First-principles data

AgCu3Au3In (P-6m2), pressure: 6 GPa by DFT-PBEsol -> volume 15 Å³/atom
In3S4 (Fd-3m) by DFT (LDA) -> volume 23 Å³/atom [lab value: volume 22.02 Å³/atom (diffraction)]
SrTiNiAs2 (I-4m2) by DFT-PBEsol -> volume 20 Å³/atom
BiAs2InSe2Te4 (Pm), +1.5% biaxial strain in the (001) plane by rev-vdW-DF2 -> volume 29 Å³/atom
AlB4N5 (I-4), -1.5% uniaxial strain along [001] by TPSS -> volume 7 Å³/atom
Pd9NiAg2 (P4/mmm), biaxially strained by -3% in the (001) plane by EAM (force field) -> volume 15 Å³/atom
Mg3TiRh4 (P4/mmm), +1.2% [001] uniaxial strain by r2SCAN-L -> volume 15 Å³/atom
Ga3Al2As5 (I-4m2), +1% biaxial strain in the (001) plane by PET-MAD-S 1.6 (machine-learned potential) -> volume 23 Å³/atom